According to DFT (r2SCAN), monoclinic silicon pyrophosphate has a main Raman peak position of 396 1/cm, an area % of the strongest Raman peak of 14, a Raman efficiency of the strongest peak of 19 ×10⁻⁹ per cm per sr, a Raman scattering efficiency integrated over the whole spectrum of 140 ×10⁻⁹ per cm per sr and a Tr(ε_∞)/3 of 2.61.
At the DFT (r2SCAN) level, tetragonal CdHgMg2S4 in I-42m, tetragonal shows a main Raman peak position of 59 1/cm, an area % of the strongest Raman peak of 60, a Raman efficiency of the strongest peak of 730 ×10⁻⁹ per cm per sr, a Raman scattering efficiency integrated over the whole spectrum of 1200 ×10⁻⁹ per cm per sr and a Tr(ε_∞)/3 of 5.02.
According to DFT (r2SCAN), ZnV2O6 in Pbcn has a main Raman peak position of 595 1/cm, an area % of the strongest Raman peak of 31, a Raman efficiency of the strongest peak of 3900 ×10⁻⁹ per cm per sr, a Raman scattering efficiency integrated over the whole spectrum of 13000 ×10⁻⁹ per cm per sr and a Tr(ε_∞)/3 of 6.56.
According to DFT (r2SCAN), triclinic Ta2Mg2O7 in P-1, triclinic has a main Raman peak position of 834 1/cm, an area % of the strongest Raman peak of 26, a Raman efficiency of the strongest peak of 120 ×10⁻⁹ per cm per sr, a Raman scattering efficiency integrated over the whole spectrum of 470 ×10⁻⁹ per cm per sr and a Tr(ε_∞)/3 of 3.68.
At the DFT (r2SCAN) level, tetragonal Zn2GeSiP4 in I-4, tetragonal shows a main Raman peak position of 332 1/cm, an area % of the strongest Raman peak of 20, a Raman efficiency of the strongest peak of 940 ×10⁻⁹ per cm per sr, a Raman scattering efficiency integrated over the whole spectrum of 4800 ×10⁻⁹ per cm per sr and a Tr(ε_∞)/3 of 10.02.
According to DFT (r2SCAN), Ca2BiNbO6 in Cmc21 has a main Raman peak position of 834 1/cm, an area % of the strongest Raman peak of 20, a Raman efficiency of the strongest peak of 150 ×10⁻⁹ per cm per sr, a Raman scattering efficiency integrated over the whole spectrum of 740 ×10⁻⁹ per cm per sr and a Tr(ε_∞)/3 of 3.80.
At the DFT (r2SCAN) level, tetragonal Sn2PdRuNb2 in I-42d, tetragonal shows a main Raman peak position of 183 1/cm, an area % of the strongest Raman peak of 29, a Raman efficiency of the strongest peak of 9700 ×10⁻⁹ per cm per sr, a Raman scattering efficiency integrated over the whole spectrum of 33000 ×10⁻⁹ per cm per sr and a Tr(ε_∞)/3 of 23.98.
At the r2SCAN+rVV10 and r2SCAN level, rhombohedral HfP2Se6 in R3, rhombohedral shows a main Raman peak position of 222 1/cm, an area % of the strongest Raman peak of 34, a Raman efficiency of the strongest peak of 4100 ×10⁻⁹ per cm per sr, a Raman scattering efficiency integrated over the whole spectrum of 12000 ×10⁻⁹ per cm per sr and a Tr(ε_∞)/3 of 7.21.
At the DFT (r2SCAN) level, rhombohedral Ga2Zn3Se6 in R3, rhombohedral shows a main Raman peak position of 126 1/cm, an area % of the strongest Raman peak of 42, a Raman efficiency of the strongest peak of 1100 ×10⁻⁹ per cm per sr, a Raman scattering efficiency integrated over the whole spectrum of 2600 ×10⁻⁹ per cm per sr and a Tr(ε_∞)/3 of 6.47.
According to DFT (r2SCAN), hexagonal BaZrSi3O9 (barium zirconium silicate) in P-6c2, hexagonal has a main Raman peak position of 957 1/cm, an area % of the strongest Raman peak of 11, a Raman efficiency of the strongest peak of 16 ×10⁻⁹ per cm per sr, a Raman scattering efficiency integrated over the whole spectrum of 140 ×10⁻⁹ per cm per sr and a Tr(ε_∞)/3 of 2.86.
According to DFT (r2SCAN), full-Heusler TiCo2Si has a main Raman peak position of 242 1/cm.
According to DFT (r2SCAN), SrMgSF2 in P4mm has a main Raman peak position of 221 1/cm, an area % of the strongest Raman peak of 35, a Raman efficiency of the strongest peak of 8.7 ×10⁻⁹ per cm per sr, a Raman scattering efficiency integrated over the whole spectrum of 25 ×10⁻⁹ per cm per sr and a Tr(ε_∞)/3 of 3.06.
According to DFT (r2SCAN), tetragonal Ge (germanium) in P43212, tetragonal has a main Raman peak position of 90 1/cm, an area % of the strongest Raman peak of 24, a Raman efficiency of the strongest peak of 81000 ×10⁻⁹ per cm per sr, a Raman scattering efficiency integrated over the whole spectrum of 340000 ×10⁻⁹ per cm per sr and a Tr(ε_∞)/3 of 26.26. In the lab, Ge (Fd-3m) shows an electronic permittivity of 16 (square of refractive index).
At the DFT (r2SCAN) level, pirquitasite (silver zinc tin sulfide) in I-4, tetragonal shows a main Raman peak position of 334 1/cm, an area % of the strongest Raman peak of 45, a Raman efficiency of the strongest peak of 8800 ×10⁻⁹ per cm per sr, a Raman scattering efficiency integrated over the whole spectrum of 20000 ×10⁻⁹ per cm per sr and a Tr(ε_∞)/3 of 6.76.
At the r2SCAN+rVV10 and r2SCAN level, tetragonal Al2MgTe4 in I-4, tetragonal shows a main Raman peak position of 98 1/cm, an area % of the strongest Raman peak of 59, a Raman efficiency of the strongest peak of 2900 ×10⁻⁹ per cm per sr, a Raman scattering efficiency integrated over the whole spectrum of 4900 ×10⁻⁹ per cm per sr and a Tr(ε_∞)/3 of 6.35.
At the DFT (r2SCAN) level, monoclinic GaAsO3 in Cm, monoclinic shows a main Raman peak position of 486 1/cm, an area % of the strongest Raman peak of 28, a Raman efficiency of the strongest peak of 93 ×10⁻⁹ per cm per sr, a Raman scattering efficiency integrated over the whole spectrum of 340 ×10⁻⁹ per cm per sr and a Tr(ε_∞)/3 of 3.83.
At the DFT (r2SCAN) level, Na3BeAlSi2O8 in P21212 shows a main Raman peak position of 955 1/cm, an area % of the strongest Raman peak of 13, a Raman efficiency of the strongest peak of 6.7 ×10⁻⁹ per cm per sr, a Raman scattering efficiency integrated over the whole spectrum of 50 ×10⁻⁹ per cm per sr and a Tr(ε_∞)/3 of 2.39.
At the DFT (r2SCAN) level, triclinic La2SiO7C in P-1, triclinic shows a main Raman peak position of 302 1/cm, an area % of the strongest Raman peak of 10, a Raman efficiency of the strongest peak of 31 ×10⁻⁹ per cm per sr, a Raman scattering efficiency integrated over the whole spectrum of 320 ×10⁻⁹ per cm per sr and a Tr(ε_∞)/3 of 3.46.
At the DFT (r2SCAN) level, tetragonal Ag2Sr5O8 in I4/mmm, tetragonal shows a main Raman peak position of 556 1/cm, an area % of the strongest Raman peak of 69, a Raman efficiency of the strongest peak of 2000 ×10⁻⁹ per cm per sr, a Raman scattering efficiency integrated over the whole spectrum of 2900 ×10⁻⁹ per cm per sr and a Tr(ε_∞)/3 of 4.54.
At the DFT (r2SCAN) level, triclinic GaPOS3 in P1, triclinic shows a main Raman peak position of 291 1/cm, an area % of the strongest Raman peak of 32, a Raman efficiency of the strongest peak of 720 ×10⁻⁹ per cm per sr, a Raman scattering efficiency integrated over the whole spectrum of 2200 ×10⁻⁹ per cm per sr and a Tr(ε_∞)/3 of 4.41.
According to DFT (r2SCAN), triclinic BiGeF5 in P1, triclinic has a main Raman peak position of 57 1/cm, an area % of the strongest Raman peak of 8, a Raman efficiency of the strongest peak of 30 ×10⁻⁹ per cm per sr, a Raman scattering efficiency integrated over the whole spectrum of 380 ×10⁻⁹ per cm per sr and a Tr(ε_∞)/3 of 2.93.
According to DFT (r2SCAN), orthorhombic SrY2O4 (strontium yttrium oxide) in Cmcm, orthorhombic has a main Raman peak position of 361 1/cm, an area % of the strongest Raman peak of 22, a Raman efficiency of the strongest peak of 32 ×10⁻⁹ per cm per sr, a Raman scattering efficiency integrated over the whole spectrum of 150 ×10⁻⁹ per cm per sr and a Tr(ε_∞)/3 of 3.82.
According to r2SCAN+rVV10 and r2SCAN, tetragonal AlZn2AgTe4 in I-42m, tetragonal has a main Raman peak position of 131 1/cm, an area % of the strongest Raman peak of 47, a Raman efficiency of the strongest peak of 740 ×10⁻⁹ per cm per sr, a Raman scattering efficiency integrated over the whole spectrum of 1600 ×10⁻⁹ per cm per sr and a Tr(ε_∞)/3 of 7.81.
According to DFT (r2SCAN), monoclinic CdMgO2 in Cm, monoclinic has a main Raman peak position of 125 1/cm, an area % of the strongest Raman peak of 21, a Raman efficiency of the strongest peak of 42 ×10⁻⁹ per cm per sr, a Raman scattering efficiency integrated over the whole spectrum of 200 ×10⁻⁹ per cm per sr and a Tr(ε_∞)/3 of 3.92.
According to DFT (r2SCAN), rhombohedral barium bismuthate has a main Raman peak position of 517 1/cm, an area % of the strongest Raman peak of 91, a Raman efficiency of the strongest peak of 520000 ×10⁻⁹ per cm per sr, a Raman scattering efficiency integrated over the whole spectrum of 570000 ×10⁻⁹ per cm per sr and a Tr(ε_∞)/3 of 8.40. Experiment gives BaBiO3 (C2/m) an electronic permittivity of 5.7.
According to r2SCAN+rVV10 and r2SCAN, orthorhombic Sr3As4 in Fdd2, orthorhombic has a main Raman peak position of 188 1/cm, an area % of the strongest Raman peak of 26, a Raman efficiency of the strongest peak of 15000 ×10⁻⁹ per cm per sr, a Raman scattering efficiency integrated over the whole spectrum of 56000 ×10⁻⁹ per cm per sr and a Tr(ε_∞)/3 of 9.70.
According to DFT (r2SCAN), orthorhombic ZrCuTlS3 in Cmcm, orthorhombic has a main Raman peak position of 318 1/cm, an area % of the strongest Raman peak of 24, a Raman efficiency of the strongest peak of 1700 ×10⁻⁹ per cm per sr, a Raman scattering efficiency integrated over the whole spectrum of 6800 ×10⁻⁹ per cm per sr and a Tr(ε_∞)/3 of 9.35.
At the DFT (r2SCAN) level, orthorhombic SrV2O6 (strontium metavanadate) in C222, orthorhombic shows a main Raman peak position of 1001 1/cm, an area % of the strongest Raman peak of 28, a Raman efficiency of the strongest peak of 340 ×10⁻⁹ per cm per sr, a Raman scattering efficiency integrated over the whole spectrum of 1200 ×10⁻⁹ per cm per sr and a Tr(ε_∞)/3 of 3.65.
According to r2SCAN+rVV10 and r2SCAN, monoclinic TeO2 (tellurium dioxide) in C2/c, monoclinic has a main Raman peak position of 230 1/cm, an area % of the strongest Raman peak of 35, a Raman efficiency of the strongest peak of 900 ×10⁻⁹ per cm per sr, a Raman scattering efficiency integrated over the whole spectrum of 2600 ×10⁻⁹ per cm per sr and a Tr(ε_∞)/3 of 4.49. Measurements on TeO2 (alpha, tetragonal paratellurite, P41212) find an electronic permittivity of 5.38 (single crystal, along c, 300 K, FT-IR reflectance).
According to DFT (r2SCAN), columbite-type magnesium metavanadate has a main Raman peak position of 606 1/cm, an area % of the strongest Raman peak of 33, a Raman efficiency of the strongest peak of 3000 ×10⁻⁹ per cm per sr, a Raman scattering efficiency integrated over the whole spectrum of 9100 ×10⁻⁹ per cm per sr and a Tr(ε_∞)/3 of 5.60.
At the DFT (r2SCAN) level, tetragonal Al2BeSiN4 in I-42m, tetragonal shows a main Raman peak position of 630 1/cm, an area % of the strongest Raman peak of 56, a Raman efficiency of the strongest peak of 54 ×10⁻⁹ per cm per sr, a Raman scattering efficiency integrated over the whole spectrum of 96 ×10⁻⁹ per cm per sr and a Tr(ε_∞)/3 of 4.26.
At the DFT (r2SCAN) level, rhombohedral BiCaO3 in R3, rhombohedral shows a main Raman peak position of 591 1/cm, an area % of the strongest Raman peak of 36, a Raman efficiency of the strongest peak of 1000 ×10⁻⁹ per cm per sr, a Raman scattering efficiency integrated over the whole spectrum of 2800 ×10⁻⁹ per cm per sr and a Tr(ε_∞)/3 of 4.71.